Computed values

- Al₂Te₃ (space group Cc, No. 9): DFT-r2SCAN cell volume per atom 32.5 Å³ per atom
- K₁₁In₆Bi₉ (space group P1̄, No. 2): r²SCAN+rVV10 cell volume per atom 36.1 Å³ per atom [lab value: volume = 36.54 Å³/atom (diffraction)]
- Sc2Hf3N4 (space group R-3m): DFT-r2SCAN cell volume per atom 12.8 Å³ per atom
- PtAg₅ (space group C2/m, No. 12): DFT-r2SCAN cell volume per atom 16.8 Å³ per atom